DFT results

| Crystal | Space group | Case | Method | Remark | V/N [Å³ per atom] | experimental value |
|---|---|---|---|---|---|---|
| HfSnTe4 | C2/m | - | rev-vdW-DF2 | - | 32 | - |
| RePt3O6 | Cmmm | - | r2SCAN | - | 11 | - |
| Sr₄PBiS | I4mm, #107 | - | r2SCAN | - | 35 | - |
| Pd₃Ag₅ | P2/m, #10 | - | PBEsol | - | 16 | - |
| Ir₁₃Cr₃ | Amm2, #38 | - | r2SCAN | doubtful | 14 | - |
| Sr2LuFeO6 | Fm-3m | -1% biaxial strain in the (001) plane | MACE-MPA-0 (machine-learned potential) | not the ground state | 13 | - |
| C₁₀H₆N₂O₄ | P1̄, #2 | at 4.5 GPa | PET-OMat-S+D3(BJ) (machine-learned potential) | - | 8 | C10H6N2O4 (P-1) at ambient pressure: volume 10.78 Å³/atom (diffraction) |
| RuCr₃Ta₂ | R3̄m, #166 | - | PBEsol | - | 14 | - |
| PbHgTe2 | C2/m | C2/m order | MACE-MPA-0 (machine-learned potential) | - | 34 | - |
| WV₃Ta₂ | R3̄m, #166 | +1% biaxial strain in the (11-20) plane | r2SCAN | - | 16 | - |
| Cr₂MoGe | Ama2, #40 | at 3 GPa | r2SCAN | - | 13 | - |
| RbScSSe | R3m | - | r2SCAN | - | 26 | - |
| GeSn2Se2Te | Fmm2 | - | OFR2 | - | 26 | - |
| BiPtTlO₆ | P312, #149 | +0.8% biaxial strain in the (10-10) plane | PET-MAD-S 1.6 (machine-learned potential) | - | 13 | - |
| SnZrSr₂O₆ | P4/mmm, #123 | - | HSE06 | - | 14 | - |
| Al₂Au₂C₃ | R3m, #160 | - | r2SCAN | - | 13 | - |